## GaAg₁₆Y₁₅Se₃₂ (space group P1)
revTPSS results
volume: 24.1 Å^3/atom

## IrTi (space group Cmmm)
DFT-r2SCAN results
volume: 14.8 Å^3/atom
measured: IrTi (P4/mmm): volume = 15.21 Å³/atom (diffraction)

## Ge8Te7S (space group R3m)
r2SCAN+rVV10 results
volume: 26.6 Å^3/atom

## Ta₈TiZn₇O₂₈ (space group P1)
DFT-r2SCAN results
volume: 12.6 Å^3/atom